DFT results

## RhPtPd2Ga2, (110)-oriented film, thickness ≈ 7 Å, indices referred to the ordered cell, Al substituted for the outermost Ga
SG4 results
computed VBM–CBM gap: 0.00 eV

## Ti6Cu5Al [No. 99], neutral Al on the Ti site (site 5 of 6), 48-atom host supercell
PBEsol results
electronic density of states near the Fermi level (within about 0.4 eV): 0.578 states/eV per atom

## CsCl-type RhIn, Sb dopant on a Rh site, 1 in every 16 substituted
PET-MAD-S 1.6 (machine-learned potential) results
substitution energy E_sub: 3.10 eV

## ScNi2AsO6 [No. 146], Ti dopant on a Sc site, 1 in every 4 substituted
PBEsol results
substitution energy E_sub: 1.79 eV

## Ca2Ge3O8 [No. 12], (110)-oriented surface, film thickness 15.4 Å
HSE06 results
computed VBM–CBM gap: 4.87 eV

## Sc4GeTe4 [No. 12], (110)-oriented surface, film thickness 15.1 Å
MVS results
EA: 4.32 eV

## Ag3Al [No. 15], neutral Ag vacancy (next to 8 Ag and 4 Al), 32-atom supercell, Ag-rich conditions
HSE06 results
remark: doubtful: it includes the strain energy of another functional's geometry
E_form: 0.79 eV

## MgPd2 [No. 62], (100)-oriented surface, film thickness 10.9 Å
PBEsol results
electronic density of states near the Fermi level (within about 0.2 eV): 0.479 states/eV per atom

## Cs2SnHgBr6 [No. 148], neutral interstitial Br, 30-atom simulation cell, with respect to the elemental phases
WC results
remark: doubtful: it includes the strain energy of another functional's geometry
E_form: 0.06 eV

## FePtCu2 [No. 119], neutral Fe on the Cu site (site 1 of 2), 32-atom simulation cell, with respect to the elemental phases
r2SCAN+rVV10 results
remark: doubtful: it includes the strain energy of another functional's geometry
E_form: 0.18 eV

## Mn2Ga2Sn [P-3m1], (0001) surface, 5.0 Å film
vdW-DF-C09 results
computed VBM–CBM gap: 0.00 eV

## InGaS2 [No. 15], (100)-oriented surface, film thickness 11.7 Å
r2SCAN+SOC results
remark: doubtful: the gap is so narrow that the bands may be crossed or inverted
computed direct gap Eg,dir: 0.241 eV

## HfZr2Rh2NiAl3 [No. 38], (010)-oriented surface, film thickness 12.1 Å
PBEsol results
work function φ: 3.91 eV

## InGa2BAs4 [No. 160]
SevenNet-l3i5 (machine-learned potential) results
ΔHf: -0.04 eV/atom

## Ta3V [No. 225]
r²SCAN results
electronic density of states near the Fermi level (within about 0.2 eV): 1.459 states/eV per atom
Fermi velocity averaged over the Fermi surface: 4.769 10⁵ m/s

## Zr4Bi3 [I-43d], Sn substituting for Bi, 1 in 12
PBEsol results
substitution energy E_sub: -0.45 eV

## L12-ordered Au3Cu, (311)-oriented surface, film thickness 4.8 Å
HSE06 results
electronic density of states near the Fermi level (within about 0.2 eV): 0.220 states/eV per atom

## Cs2CaCl2I2 [I4/mmm], Br substituting for I, 1 in 10
LC-ωPBE results
computed largest Eg near the Fermi energy: 10.44 eV
computed energy of the lowest unoccupied state relative to the highest occupied state: 10.44 eV

## Hg2SeTe [I-42d], (110) surface, 9.0 Å film
rSCAN results
computed VBM–CBM gap: 0.90 eV

## shcherbinaite (vanadium pentoxide), As dopant on an O site (1-fold site), 1 in every 20 substituted
r²SCAN results
total magnetic moment per cell: 5 μB

## Pd8In2Bi [No. 65], Sn dopant on an In site, 1 in every 6 substituted
r²SCAN results
electronic density of states near the Fermi level (within about 0.4 eV): 0.354 states/eV per atom

## YNiGe2 [No. 63], (100)-oriented surface, film thickness 6.1 Å
PBEsol results
specific surface energy: 1.48 J/m2

## SrIrNiSb2 [P4/nmm], (100) surface, 6.8 Å film
SevenNet-l3i5 (machine-learned potential) results
specific surface energy: 0.57 J/m2

## AcAt3, (0001) film, about 12 Å thick, with Cl for the outermost At
sX-LDA results
IP: 5.47 eV

## SnI2O6F2 [No. 4]
optB88-vdW results
computed direct gap Eg,dir: 3.560 eV
experimental value: band gap 4.08 eV

## MgPd6Zn5 [Cmmm]
HSE06 results
computed VBM–CBM gap: 0.00 eV

## Cd2HgO3 [No. 9]
HSE06+D3(BJ) results
remark: doubtful: it includes the strain energy of another functional's geometry
energy of mixing ΔE_mix (reference states: HgO and CdO, both in space group C2/c): 31.93 meV/atom

## LaFI2, Ba dopant on a La site in a sheet, 1 in every 9 substituted
r2SCAN+rVV10 results
substitution energy E_sub: 2.27 eV

## MnPd10 [C2/m], (001) surface, 11.8 Å film
PBEsol results
electronic density of states near the Fermi level (within about 0.2 eV): 1.696 states/eV per atom
spin polarization ratio near the Fermi energy: 8.59 %
maximum atom-resolved spin moment: 3.810 μB

## Sn3Ge2 [No. 8], As dopant on a Ge site (next to 3 Ge and 1 Sn), 1 in every 12 substituted
r2SCAN+SOC results
electronic density of states near the Fermi level (within about 0.4 eV): 0.117 states/eV per atom

## MgGa2SnN4 [No. 121], Bi dopant on a Sn site, 1 in every 4 substituted
r²SCAN results
total magnetic moment per cell: 0.925 μB
maximum atom-resolved spin moment: 0.160 μB

## La2ZnVO6 [No. 148], (11-20)-oriented surface, film thickness 5.6 Å
PBEsol+SOC results
EA: 2.94 eV